Formula, Symmetry, Case, Functional, Remark, Result, experiment
cubic Y3InP4, No. 221, -, GGA-PBEsol, -, mean density of states in a window of roughly ±0.2 eV centred on EF 0.223 states/eV per atom; G_VRH 48.70 GPa; Hill Young's modulus EH 122.9 GPa; stiffness matrix element C11 194.1 GPa; stiffness matrix element C12 31.79 GPa; stiffness matrix element C44 34.14 GPa, -
trigonal PtSeTe, No. 156, -2.4% uniaxial strain along [11-20], MACE-MPA-0 (machine-learned potential), doubtful: it relaxed to a cell whose proportions differ from the given one's by over 8%, cell volume per atom 23.8 Å^3/atom, -
Ba2ZrSnO6, P4/mmm, P4/mmm order with 33% unlike pairs, PET-OMat-S (machine-learned potential), -, ΔE vs. Fm-3m order 14.06 meV atom⁻¹, -
CsAu, Pm-3m, -2.25% uniaxial strain along [111], optB88-vdW, -, computed Eg 0.95 eV, unstrained CsAu (Pm-3m): optical gap = 2.6 eV (optical absorption)
rhombohedral PbVN2, No. 166, -, GGA-PBEsol, doubtful, mean density of states in a window of roughly ±0.2 eV centred on EF 0.336 states/eV per atom, -
trigonal Sc2YN3, No. 164, +0.5% biaxial strain in the (0001) plane, PET-OMat-S (machine-learned potential), -, energy relative to the unstrained structure 0.787 meV atom⁻¹; average in-plane stress (tensile positive) 2.010 GPa, -
monoclinic YSc2GaN4, No. 8, -, GGA-PBE, doubtful: it includes the strain energy of another functional's geometry, enthalpy of formation -1.31 eV per atom, -
tetragonal ordered Ba0.5Ca0.5ZrO3, No. 123, -, r2SCANh, -, computed minimum direct band gap 4.970 eV, -
trigonal Cd4Zn2S3Se3, No. 156, +1.5% shear strain between [11-20] and [0001], Stillinger-Weber (force field), -, energy relative to the unstrained structure 0.545 meV atom⁻¹; shear stress 0.479 GPa, -
monoclinic ordered Na0.5Li0.5Sn2As2, No. 10, +0.8% biaxial strain in the (001) plane, PET-OMAD-S (machine-learned potential), -, cell volume per atom 24.5 Å^3/atom, -
monoclinic ZrSnS4, No. 10, -, r2SCAN+rVV10, -, mean distance d_avg of the 6 nearest atoms from the Zr site 2.579 Å, -
trigonal SnTiSe4, No. 164, -, PBE+D3(BJ), -, min. optical phonon freq. at Γ (imag. as negative) 24.99 cm^-1, -
orthorhombic CuGaO2 (copper(I) gallium oxide), No. 36, at 10 GPa, GGA-PBE, doubtful, mean density of states in a window of roughly ±0.2 eV centred on EF 0.075 states/eV per atom, -
rhombohedral Mg2Ge2N3Cl3, No. 146, +3.6% biaxial strain in the (10-10) plane, GGA-PBEsol, -, c-axis lattice parameter 17.89 Å; ρ 3.557 g/cm³; mean NN distance 2.111 Å; smallest first-neighbour distance of magnesium 2.125 Å; maximum distance from Mg to its first-shell neighbors 2.658 Å; out-of-plane strain normal to (10-10) -1.631 %, -
orthorhombic Rb2Cu3S4, No. 69, -, WC, -, enthalpy of formation -0.54 eV per atom, -
rhombohedral ZnGeN2 (zinc germanium dinitride), No. 160, at 12 GPa, GGA-PBEsol, -, length of lattice vector a 3.116 Å; c-axis lattice parameter 15.44 Å; ρ 6.373 g/cm³; mean NN distance 1.841 Å, -
coesite (SiO2), C2/c, -1.5% biaxial strain in the (001) plane, MACE-MPA-0 (machine-learned potential), -, min. optical phonon freq. at Γ (imag. as negative) 79.83 cm^-1, -
Fe4P, Pm-3m, -, PET-OMat-S (machine-learned potential), -, enthalpy of formation 0.40 eV per atom, -
CdCl2 (cadmium dichloride), -, two-dimensional structure, SevenNet-l3i5 (machine-learned potential), -, enthalpy of formation -1.13 eV per atom, -
L12 PdCu3, -, started as Pm-3m, GGA-PBEsol, doubtful: it includes the strain energy of another functional's geometry, energy relative to the P4/mmm (form 1) phase 3.22 meV atom⁻¹, -
orthorhombic FeGeSi, No. 69, "+3% biaxial strain in the (001) plane, other dimensions held", DFT-LDA, -, magnetization M 0.00 μB/atom, -
cubic TlO4Cl, No. 216, +1.5% biaxial strain in the (110) plane, GGA-PBE, doubtful, electron effective mass 0.79 m_e, -
SrGeO2, -, two-dimensional structure, r²SCAN, -, EA 0.65 eV, -
CdTe (cadmium(II) telluride), -, -1.6% uniaxial strain along [001], PW91, without LO-TO splitting, ω_max(Γ) 144 cm^-1, unstrained CdTe (F-43m): highest zone-centre phonon = 141 cm⁻¹ (Raman scattering)